Computed values

fluorite-type PtSn2 (Fm-3m), biaxial ε∥ = -2.4%, (110) plane by PET-OMAD-S (machine-learned potential) → volume per atom 22.0 A^3/atom; vs experimental value: unstrained PtSn2 (Fm-3m): volume = 22.19 Å³/atom (diffraction)
rhombohedral Y3ScO6 (R-3) by hybrid DFT (HSE06) → theoretical VBM–CBM gap 6.22 eV
trigonal ZrPt2S2Se4 (P3m1) by HSE06+D3(BJ) → theoretical VBM–CBM gap 0.00 eV
cubic AgSn2 (Fm-3m), +1.6% biaxial strain in (111), no Poisson relaxation by vdW-DF (remark: without LO-TO splitting) → maximum zone-center phonon frequency (no LO-TO splitting) 95 cm^-1
triclinic TeSe3O (P1), biaxial ε∥ = +2%, (010) plane by DFT (PBEsol) → softest optical mode frequency at q = 0 (negative if unstable) 35.66 cm^-1
orthorhombic CaCdHgF6 (Imm2) by DFT (PBEsol) → static k value 9.5
tetragonal magnesium indium telluride (I4/m) by DFT (LDA) → directionally averaged hole effective mass (harmonic mean) 0.458 mₑ
orthorhombic TiCu5 (Cmmm) by hybrid DFT (HSE06) → formation energy 0.07 eV atom⁻¹
cubic Ge2Si (Fm-3m) by r²SCAN+rVV10 → electronic density of states near the Fermi level (within about 0.2 eV) 0.462 states/eV per atom, average Fermi velocity 12.77 10⁵ m/s
monoclinic GaScIn2N4 (Cm) by DFT (r2SCAN) (remark: without LO-TO splitting) → maximum zone-center phonon frequency (no LO-TO splitting) 620 cm^-1
tetragonal scheelite bismuth vanadate (I4_1/a) by hybrid DFT (HSE06) → theoretical min. direct gap 3.494 eV
Ca3CoC4 (C2/m), +1% biaxial strain in the (100) plane, other dimensions held by PBEsol+DMFT → largest long-lived d-shell local moment in the paramagnetic state 0.438 μ_B, maximum equal-time d-shell moment 1.379 μ_B, quasiparticle mass enhancement 1/Z 1.856
orthorhombic Ba2CdO3 (Immm) by DFT (r2SCAN) (remark: doubtful) → directionally averaged hole effective mass (harmonic mean) 1.017 mₑ
rhombohedral ordered Ba0.5Ca0.5Se (R-3m) by DFT (r2SCAN) → volume per atom 31.2 A^3/atom
hexagonal Zr2TiC (P-6m2) by DFT (PBEsol) → theoretical VBM–CBM gap 0.00 eV
tetragonal ZrNbGe2Sb2 (P4mm), -3% biaxial strain in (001), no Poisson relaxation by rev-vdW-DF2 → electronic density of states near the Fermi level (within about 0.2 eV) 0.283 states/eV per atom, strain energy 31.22 meV atom⁻¹, mean in-plane normal stress in the tension-positive convention -8.712 GPa
PbSi3 (C2/m), on the lattice of GeSi3 by DFT (r2SCAN) (remark: without LO-TO splitting) → maximum zone-center phonon frequency (no LO-TO splitting) 606 cm^-1
trigonal Nb2MoRu9 (P-3m1) by PET-MAD-S 1.6 (machine-learned potential) → volume per atom 14.4 A^3/atom
cubic Ca2SiGeO6 (Fm-3m) by DFT (r2SCAN) → electron band mass 0.32 mₑ
Pd2AgZn (Fm-3m), at 16 GPa by DFT (LDA) → volume per atom 13.2 A^3/atom
orthorhombic WRu3 (Pmmn) by WC (remark: doubtful: it includes the strain energy of another functional's geometry) → energy relative to the P63/mmc phase 15.51 meV atom⁻¹
tetragonal Mg2HgZnTe4 (P-4m2) by DFT (PBEsol) (remark: without LO-TO splitting) → maximum zone-center phonon frequency (no LO-TO splitting) 284 cm^-1
Ge2Si2C (R3m), +2.4% biaxial strain in the (0001) plane, other dimensions held by DFT (LDA) → theoretical VBM–CBM gap 0.00 eV
rhombohedral CaTlSeI (R3m) by AK13 → average high-frequency dielectric constant 4.516, directionally averaged long-wavelength refractive index 2.125, birefringence Δn (ne − no) 0.032